DFT results

- cubic LaAlO3 (Pm-3m), -1.5% uniaxial strain along [110]: PET-OMAD-S (machine-learned potential) energy relative to the unstrained cell 2.699 meV/atom, uniaxial stress, positive in tension -5.447 GPa
- Ag2CuSn (Pmn21): GGA-PBE volume 18.1 Å³/atom
- AuBiAsF (P3m1), on the lattice of AuBiPF: PBE+D3(BJ) (remark: doubtful: a control may not isolate what it is meant to, or may not be quite as described) density of states within about 0.2 eV of the Fermi level 0.616 states/eV per atom, mean Fermi velocity 4.832 10⁵ m/s
- Sc3In2N5 (R-3m), -3.6% axial strain along [0001] at fixed cross-section: GGA-PBEsol mean distance to the nearest neighbour 2.229 Å, shortest distance from In to its first shell of neighbours 2.285 Å, longest distance from In to its first shell of neighbours 2.287 Å
- Mg4As2O9 (P-3), P-3-type order, 25% pairs of dissimilar atoms: GGA-PBE volume 12.4 Å³/atom
- AlN (Fm-3m): r²SCAN computed smallest direct gap 6.530 eV; vs measured: AlN (F-43m): smallest direct gap = 5.93 eV (film, spectroscopic ellipsometry)
- W2MoSi6 (C2/m): GGA-PBE lattice constant a 8.506 Å, lattice constant b 3.225 Å, lattice constant c 9.678 Å, density 8.547 g/cm³, mean distance to the nearest neighbour 2.610 Å, β of the conventional cell 112.3 °
- Mn5SbO12 (C2/m), +2.4% (001) biaxial strain: PBE+D3(BJ) volume 11.6 Å³/atom